Simulation summary

## MnKRbF6(110) surface in No. 216, slab thickness = 5.9 Å
vdW-DF-C09 results
net magnetic moment μ: 0.33 μ_B/atom

## CrLa2O6 in No. 15
GW (G₀W₀@PBEsol) results
calculated E_gap: 4.43 eV
measured: band gap = 2.39 eV (powder, diffuse reflectance absorption edge)

## Ag8SeTe3 in No. 1, neutral Ag vacancy (next to 3 Ag and 3 Te), calculated in a cell of 24 atoms
HSE06 results
calculated maximum bandgap in the neighbourhood of the Fermi energy: 0.688 eV
calculated energy separation between the highest filled and lowest empty states: 0.000 eV

## Cd3MgSTe3(11-20) surface in No. 160, slab thickness = 8.9 Å
HSE06 results
electron affinity: 3.65 eV